Simulation summary

Hf3ZrSe4Te3S, two-dimensional crystal / HSEsol (remark: doubtful: the step to a band edge, which was taken from another method's bands, may not hold here) / E_vac − E_VBM: 5.12 eV
Sc2In2AlN5 (Imm2) / SevenNet-0 (machine-learned potential) / ΔH_f: -0.83 eV per atom
MgZnO2 (P3m1) / r²SCANh / calculated widest gap in the density of states around E_F: 3.110 eV / calculated electronic gap between occupied and empty levels: 3.110 eV; vs experiment: Mg0.5Zn0.5O (alloy): band gap 4.5 eV (film, metastable solid solution)
WMoSi4 (C2/m), (100) surface, 15.6 Å film / DFT (LDA) / work function Φ: 4.66 eV
SnO2 (P3121), (0001) surface, 8.3 Å film / DFT-PBEsol / mean nearest-neighbour (NN) spacing: 1.955 Å / vertical distance between the film's topmost and bottommost nuclei: 6.094 Å / min. internuclear distance: 1.921 Å
Ge4SSe2Te (Pm) / DFT (LDA) / shear modulus (VRH average): 24.53 GPa / E_Hill: 62.22 GPa / Poisson's ratio from the Hill-averaged bulk and shear moduli: 0.268
SrMg2Bi2 (P-3m1), neutral antisite Mg on the Sr sublattice, 30-atom supercell / HSE06@PBE (remark: doubtful) / calculated widest gap in the density of states around E_F: 0.716 eV
Ba2Ag2CS (P-6m2) / DFT (LDA) / calculated energy band gap: 0.00 eV
WTiSi2 (P-6m2), (010) surface, 7.4 Å film / DFT (r2SCAN) (remark: doubtful: it includes the strain energy of another functional's geometry) / surface energy σ: 2.14 J m⁻²
Cu3Al4 (C2/m) / DFT (r2SCAN) / mean atomic volume: 13.7 Å3/atom
wurtzite AgBr (P63mc) / r²SCANh / calculated widest gap in the density of states around E_F: 2.284 eV / calculated electronic gap between occupied and empty levels: 2.284 eV; vs experiment: AgBr (Fm-3m): band gap 2.8 eV (probably optical gap)
Ti3O5 (Cmcm) / DFT (LDA) / a-axis lattice constant: 3.736 Å / cell length b: 9.680 Å / lattice constant c: 9.720 Å / mass per unit volume: 4.225 g/cm^3 / mean nearest-neighbour (NN) spacing: 1.900 Å / min. internuclear distance: 1.868 Å; vs experiment: a = 3.747, b = 9.465, c = 9.715 Å (diffraction, on the paper's own axes); Ti3O5 (C2/m): density 4.24 g/cm³ (298 K)
Ga6SbBi5 (Pmm2), neutral Ga vacancy (site 4 of 4), 24-atom cell / DFT-PBEsol / density of states N(E) averaged over approximately E_F ± 0.4 eV: 0.359 states/eV per atom
HfPt2Se3S2Te (Cm) / PET-OMAD-S (machine-learned potential) (remark: doubtful: it includes the strain energy of another functional's geometry) / ΔH_f: -0.65 eV per atom
GeSb2Se4, substitutional Bi on the Sb site (site 2 of 2) in a sheet, substituted fraction x = 1/8 / rev-vdW-DF2 / a-axis lattice constant: 3.999 Å / thickness between the outermost atoms: 10.55 Å / ⟨d⟩ from the doped site to its 6 NNs: 2.950 Å / change in the in-plane area per atom: 0.547 %
ZrNb2CN2 (I4/mmm), neutral Zr vacancy, 30-atom cell, from the pure elements / DFT-PBEsol / defect formation enthalpy ΔH_f: 4.46 eV